Computed values

| crystal | space group | case | functional | remark | highest-frequency Γ mode without LO–TO splitting [cm⁻¹] | experiment |
|---|---|---|---|---|---|---|
| Pt3Cu | I4/mmm | - | DFT (r2SCAN) | without LO-TO splitting | 200 | - |
| B<sub>2</sub>NP | Pmn2<sub>1</sub>, no. 31 | - | PET-MAD-S 1.6+D3(BJ) (machine-learned potential) | without LO-TO splitting | 1035 | - |
| Ag<sub>4</sub>IClBr<sub>2</sub> | I-4, no. 82 | - | DFT (LDA) | without LO-TO splitting | 209 | - |
| Rb<sub>3</sub>YI<sub>6</sub> (rubidium yttrium iodide) | R-3, no. 148 | - | DFT (r2SCAN) | without LO-TO splitting | 155 | - |
| boron nitride (BN) | Fmm2, no. 42 | under biaxial strain of -2% in the (010) plane | rev-vdW-DF2 | without LO-TO splitting | 1456 | unstrained BN (hexagonal, AA' stacking, P63/mmc): highest zone-centre phonon 1366 cm⁻¹ (Raman spectroscopy) |
| intermetallic PtAg<sub>2</sub>Cu<sub>3</sub> | P2/m, no. 10 | in the unit cell of NiAg<sub>2</sub>Cu<sub>3</sub> | SevenNet-l3i5 (machine-learned potential) | without LO-TO splitting | 248 | - |
| Mg2Zn2STe3 | Pmm2 | on the lattice of Mg2Cd2STe3 | DFT (r2SCAN) | without LO-TO splitting | 295 | - |
| CaAuB (calcium gold boride) | P-6m2, no. 187 | - | PET-OMat-S (machine-learned potential) | without LO-TO splitting | 366 | - |
| D019 Fe<sub>3</sub>Ga | - | uniaxial strain ε = +1.6% along [0001] | DFT (PBEsol) | without LO-TO splitting | 301 | - |
| hafnium silicon selenide (HfSiSe) | P4/nmm, no. 129 | - | PET-OMAD-S (machine-learned potential) | without LO-TO splitting | 332 | - |
| Al<sub>2</sub>ZnGeO<sub>6</sub> | R3, no. 146 | in the unit cell of Sc<sub>2</sub>ZnGeO<sub>6</sub> | SevenNet-0 (machine-learned potential) | without LO-TO splitting | 571 | - |
| 2H-tin(IV) sulfide | - | under biaxial strain of -3% in the (0001) plane | rev-vdW-DF2 | without LO-TO splitting | 350 | unstrained SnS2 (P-3m1): highest zone-centre phonon 339 cm⁻¹ (single crystal, room-temperature far-infrared reflectivity) |
| MgLaCo<sub>2</sub>P<sub>2</sub> (magnesium lanthanum cobalt phosphide) | P-3m1, no. 164 | - | DFT (PBEsol) | without LO-TO splitting | 406 | - |
| CdNiC<sub>2</sub>O<sub>6</sub> | R-3, no. 148 | - | DFT (PBEsol) | without LO-TO splitting | 1401 | - |
| double perovskite Sr2AlTaO6 | Fm-3m | at 2 GPa | DFT (PBEsol) | without LO-TO splitting | 871 | - |
| GeBiTe<sub>3</sub> | R-3, no. 148 | uniaxial strain ε = +4.5% along [1-100] | HSE06+D3(BJ) | without LO-TO splitting | 302 | - |